{"formula": "Sr2Au2Sn", "sg": "C2/m", "xc": "DFT-HSE06", "theoretical energy band gap [eV]": 0.00}
{"formula": "LaCo", "sg": "R-3m", "xc": "DFT-HSE06", "formation energy from the elements [eV/atom]": 0.26}
{"formula": "MAX-phase Mo2GaC", "case": "+2% uniaxial strain along [1-100]", "xc": "DFT-PBEsol", "average volume per atom [Å³ per atom]": 13.1}
{"formula": "Li2ThGeSe4", "sg": "P2/m", "xc": "PET-MAD-S 1.6 (machine-learned potential)", "G_VRH [GPa]": 26.15, "polycrystalline Young's modulus (Hill) [GPa]": 64.80, "ν_VRH": 0.239, "polycrystalline longitudinal elastic wave velocity v_l [km s⁻¹]": 3.683, "v_t (polycrystal) [km s⁻¹]": 2.158, "θ_D from elastic constants [K]": 248.9}
{"formula": "SnFBr", "sg": "C2/m", "case": "at 4 GPa", "xc": "rVV10", "remark": "doubtful", "a-axis length [Å]": 5.761, "b-axis lattice constant [Å]": 5.761, "mean NN distance [Å]": 2.705, "shortest center-to-vertex distance in the Sn coordination polyhedron [Å]": 2.499, "longest Sn–neighbour distance in the first coordination sphere [Å]": 2.499, "ΔV/V_0 [%]": -9.323}
{"formula": "FrAg4Br5", "sg": "Immm", "xc": "mBEEF", "average volume per atom [Å³ per atom]": 32.6}
{"formula": "cristobalite-type BAsO4", "case": "+1.2% biaxial strain in the (110) plane", "xc": "GW (G0W0@r2SCAN)", "theoretical energy band gap [eV]": 7.97}
{"formula": "PtPbSeTe", "sg": "Pmn2_1", "xc": "optB88-vdW", "K_0 [GPa]": 49}
{"formula": "Na2BeGeSe3S", "sg": "P1", "xc": "HLE17", "theoretical energy band gap [eV]": 2.56}
{"formula": "KTbS2", "sg": "R-3m", "xc": "DFT-PBEsol", "average volume per atom [Å³ per atom]": 25.2, "observed": "volume 25.94 Å³/atom (295 K, diffraction)"}
{"formula": "WNbMo4", "sg": "P-3m1", "xc": "DFT-r2SCAN", "remark": "without LO-TO splitting", "maximum zone-center phonon frequency (no LO-TO splitting) [1/cm]": 253}
{"formula": "Co2MnSn", "sg": "Fm-3m", "xc": "HSE12s", "magnetic moment [μB/atom]": 2.06, "observed": "saturation moment per atom 1.25 μB (L2_1 Heusler, magnetic measurements)"}
{"formula": "RaTiO3", "sg": "Pm-3m", "xc": "DFT-PBEsol", "ν_VRH": 0.236, "polycrystalline longitudinal elastic wave velocity v_l [km s⁻¹]": 6.280, "v_t (polycrystal) [km s⁻¹]": 3.692, "θ_D from elastic constants [K]": 517.8}
{"formula": "PtCuAl6", "sg": "P4/mmm", "xc": "DFT-HSE06", "remark": "doubtful: it includes the strain energy of another functional's geometry", "formation energy from the elements [eV/atom]": -0.28}
{"formula": "Co2AlSi2", "sg": "P-3m1", "case": "+1.5% biaxial strain in the (10-10) plane", "xc": "PET-OMat-S (machine-learned potential)", "strain-induced change in total energy [meV atom⁻¹]": 6.031, "mean biaxial stress (tension positive) [GPa]": 5.141}
{"formula": "CaS2", "sg": "C2/c", "xc": "DFT-PBEsol", "remark": "doubtful", "one-third of the trace of the high-frequency dielectric tensor": 7.583, "directionally averaged long-wavelength refractive index": 2.754}
{"formula": "AuS", "sg": "C2/m", "case": "-0.75% biaxial strain in the (100) plane", "xc": "rev-vdW-DF2", "strain-induced change in total energy [meV atom⁻¹]": 0.573, "mean biaxial stress (tension positive) [GPa]": -0.548}
{"formula": "Ca3PBr3", "sg": "Pm-3m", "case": "-1.5% uniaxial strain along [001]", "xc": "DFT-r2SCAN", "mass density [g/cc]": 3.254, "mean NN distance [Å]": 2.896, "shortest center-to-vertex distance in the Ca coordination polyhedron [Å]": 2.889, "longest Ca–neighbour distance in the first coordination sphere [Å]": 2.938, "average lateral strain [%]": 0.189}
{"formula": "Sb3Se2", "sg": "R-3m", "xc": "DFT-r2SCAN", "remark": "without LO-TO splitting", "maximum zone-center phonon frequency (no LO-TO splitting) [1/cm]": 186}
{"formula": "W3NbC2N2", "sg": "Pmm2", "xc": "rVV10", "density of states within about 0.2 eV of the Fermi energy [states/eV per atom]": 0.280}
{"formula": "Y2In", "sg": "P6_3/mmc", "case": "+1.2% uniaxial strain along [1-100]", "xc": "PET-OMat-S (machine-learned potential)", "average volume per atom [Å³ per atom]": 28.5, "observed": "unstrained Y2In (P63/mmc): volume 28.26 Å³/atom (diffraction)"}
{"formula": "Ca4N4SeS", "sg": "C2", "xc": "PBEsol+D3(BJ)", "average volume per atom [Å³ per atom]": 16.5}
{"formula": "CaZrCu2", "sg": "P4/mmm", "xc": "DFT-r2SCAN", "remark": "doubtful", "mean carrier speed at the Fermi energy [10⁵ m/s]": 3.125, "bare c-axis plasma frequency ω_p,c [eV]": 2.260}
{"formula": "Rb2SnF2Cl4", "sg": "C2/m", "case": "on the lattice of Rb2GeF2Cl4", "xc": "DFT-PBEsol", "lowest zone-center optical phonon frequency (negative if imaginary) [1/cm]": -43.76}